Calculated properties

Q: What does PET-OMAD-S+D3(BJ) (machine-learned potential) give for 1T-HfSe2 [P-3m1] (+1.6% biaxial strain in the (0001) plane) (remark: without LO-TO splitting)?
A: The highest Γ-point phonon frequency is 217 cm^-1.

As measured, Ge0.25Si0.75 (diamond-type random alloy, Fd-3m) has a highest zone-centre phonon of 502 cm⁻¹ (film, 300 K, Raman scattering).
Q: What does PET-MAD-S 1.6 (machine-learned potential) give for ordered Ge0.25Si0.75 [P-4m2] ((100) plane strained biaxially by +1%) (remark: without LO-TO splitting)?
A: The highest Γ-point phonon frequency is 485 cm^-1.

Q: What does PET-OMAD-S (machine-learned potential) give for Bi2Pt3 [P-3m1] (remark: without LO-TO splitting)?
A: The highest Γ-point phonon frequency is 154 cm^-1.

Q: What does PBE give for Pb2HfTiO6 [Pmm2] (remark: without LO-TO splitting)?
A: The highest Γ-point phonon frequency is 702 cm^-1.